Simulation summary

BaCaN4 (space group C2/m) by r²SCAN => formation energy per atom -0.63 eV/atom
Sn3W4S11 (space group P3), start: r²SCAN, carriers: holes by G0W0@r2SCAN, with spin-orbit coupling where it matters, at 300 K => hole DOS effective mass (G0W0) 0.97 m0
Be4B6O13 (space group I-43m) by r²SCAN => net magnetic moment μ 0.00 μB per atom
FeWO4 (space group P2/c) by r2SCAN, with independent particles => k (film, λ = 193 nm) 1.06, film RI at 193 nm 1.82
ZnGa4ON4 (space group P6_3mc) by r²SCAN => density ρ 6.00 g/cm3, E_compound − E_competing phases 5 meV per atom, cohesive energy of the solid 4.30 eV/atom
ZnIn4ON4 (space group R3m) by r2SCAN+rVV10 => shear modulus 50 GPa, Young's modulus E 135 GPa
AlMoF6 (space group R-3), temperature: 300 by Boltzmann equation in r2SCAN+U+rVV10 (remark: without scattering by spins) => directionally averaged lattice thermal conductivity κ_lat at 300 K from r2SCAN+U with van der Waals corrections 12.7 W/m·K, κ_lat along the lowest-conductivity axis (T = 300 K, BTE, r²SCAN+U) 11.32 W/m·K, ratio of maximum to minimum directional lattice thermal conductivity at 300 K from the Boltzmann transport equation with r2SCAN+U 1.38
RaNbO3 (space group P6_3/mmc) by r²SCAN => density ρ 6.68 g/cm3, E_compound − E_competing phases 601 meV per atom, cohesive energy of the solid 5.70 eV/atom, D(E_F) 0.40 per eV per atom
Lu7BiMo4O24 (space group P2), temperature: 300, mass of: Bi, mass: 175.0 by Boltzmann equation in r2SCAN+U, with Bi's mass set to 175 => κ_C/(κ_P + κ_C) at T = 300 K (phonon BTE, r2SCAN+U, mass substitution on one element) 25.41 %, ratio of four-phonon to total scattering for heat-transporting modes at T = 300 K in an r2SCAN+U BTE calculation with the mass of one atomic species altered 10.3 %, Λ_50 at 300 K (phonon BTE, r2SCAN+U, mass of one element changed) 32.3 nm, a-axis lattice thermal conductivity at 300 K (BTE, r2SCAN+U, atomic mass of one element modified) 2.17 W/m·K, b-axis κ_L at 300 K (r2SCAN+U, phonon BTE, one element's mass altered) 2.67 W/m·K, κ_ph ∥ c (300 K, phonon BTE, r2SCAN+U, mass of one atomic species changed) 2.13 W/m·K
BSO4F (space group R3) by r²SCAN => V/N 12.4 Å³/atom
Lu2O3 (space group Pbcn) by r²SCAN => density ρ 10.05 g/cm3, E_compound − E_competing phases 63 meV per atom, cohesive energy of the solid 7.23 eV/atom; vs lab value: Lu2O3 (bcc, Ia-3): density = 9.42 g/cm³
ThIr2CdBi2 (space group P-4m2) by r2SCAN+rVV10 => density ρ 12.88 g/cm3, E_compound − E_competing phases 138 meV per atom, cohesive energy of the solid 4.98 eV/atom, D(E_F) 0.49 per eV per atom
BaIn2Se4 (011) surface (space group Fddd) by r²SCAN => surface energy σ 0.35 J m⁻²
Zr11Sn2Te3 (111) surface (space group F222) by r2SCAN+rVV10 => surface energy σ 1.41 J m⁻²
KNbS2 (space group P63/mmc) by r2SCAN+rVV10 => density ρ 4.11 g/cm3, E_compound − E_competing phases -25 meV per atom, cohesive energy of the solid 4.89 eV/atom
Cd2SbAs (space group Pca21) by HSE06 => computed bandgap 0.43 eV
HfSi (space group F-43m) by HSEsol => ε_s 24.7
Sc2TiN2 (space group P-3m1) by r2SCAN+D4 => net magnetic moment μ 0.00 μB per atom
half-Heusler VCoSb, start: PBEsol by G0W0@PBEsol => inelastic lifetime τ of 2 eV electrons from PBEsol-based G0W0 1.7 fs, inelastic mean free path λ for electrons at 2 eV from one-shot GW with a PBEsol starting point 0.9 nm, G0W0/PBEsol hot-hole lifetime at 2 eV 4.8 fs, hole inelastic mean free path at 2 eV (G0W0 on top of PBEsol) 0.6 nm, inelastic mean free path λ for electrons at 5 eV from one-shot GW with a PBEsol starting point 1.0 nm
PtGeO4 (space group Fdd2), temperature: 300 by HSE06 => HSE06 lattice thermal conductivity κ_lat in the c direction at 300 K from the phonon Boltzmann equation 53.66 W/m·K
MgGa2N2 (01-13) surface (space group P3m1) by r²SCAN (remark: may be polar) => surface energy σ 1.58 J m⁻²
ZrW2O8 (space group P-31c) by r²SCAN => bulk modulus 23 GPa; vs lab value: ZrW2O8 (alpha, cubic, P213): bulk modulus = 74.5 GPa (300 K, resonant ultrasound)
ZnSnO2 (space group Pmn2_1) by HSE06 with spin-orbit coupling where it matters, at 300 K => m*_DOS,e (HSE06) 1.00 m0
Rb4Bi3SbF16 (space group P1) by GGA-PBEsol => net magnetic moment μ 0.00 μB per atom